DFT results

compound; space group; case; method; remark; result; lab value
tetragonal Al5IrNi2Ru2; P4mm, no. 99; +2.25% biaxial strain in the (001) plane; MACE-MPA-0 (machine-learned potential); -; "E(ε) − E(0) 13.73 meV/atom; average in-plane stress (tensile positive) 7.297 GPa"; -
monoclinic AlSi3Ti4; Pm, no. 6; -; PBEsol; -; D(E) averaged from about 0.2 eV below to about 0.2 eV above E_F 0.517 states/eV per atom; -
trigonal As2In4PSb; P3m1, no. 156; P3m1 order with 30% unlike pairs; r²SCAN; -; volume 29.4 Å³ per atom; -
monoclinic LaO8Ta2Y; C2, no. 5; -; PBE; doubtful; conduction-band effective mass 1.35 mₑ; -
Nb2O5; Pmmn; -; PBEsol; -; lowest ω_opt(Γ) (< 0 if imaginary) 37.40 cm⁻¹; -
zirconium disulfide; -; two-dimensional crystal, +1.5% biaxial strain in its plane; PBEsol; -; lowest ω_opt(Γ) (< 0 if imaginary) 154.5 cm⁻¹; -
ScSb2S4I; P4/mmm; -; r²SCAN; -; heat of formation -0.68 eV/atom; -
tetragonal tin antimonide; P4/mmm, no. 123; -0.75% uniaxial strain along [110]; PBE+D3(BJ); doubtful; mean Fermi speed 11.72 10⁵ m/s; -
rhombohedral AsBInSb; R3m, no. 160; -; r²SCAN; -; computed energy gap 0.26 eV; -
orthorhombic PtSb4; Ccce, no. 68; -; MS2; -; computed energy gap 0.00 eV; -
InSb; F-43m; on the lattice of GaSb; PBE; -; "modulus of rigidity (Hill average) 18.40 GPa; VRH Young's modulus 51.54 GPa; single-crystal elastic constant C11 100.8 GPa; single-crystal elastic constant C12 78.75 GPa; single-crystal elastic constant C44 25.91 GPa"; "unstrained InSb (F-43m): shear modulus 22.1 GPa (isotropic average of measured elastic constants), C11 64.72 GPa (single crystal, 300 K), C12 36.5 GPa (300 K); unstrained InSb (cubic, F-43m): C44 30.2 GPa (single crystal, 298 K); unstrained InSb (zincblende, F-43m): Young's modulus 61.9 GPa (isotropic polycrystal average)"
ErFeSn; P-62m; -; PBE; -; "lattice constant a 7.481 Å; lattice parameter c 3.755 Å"; -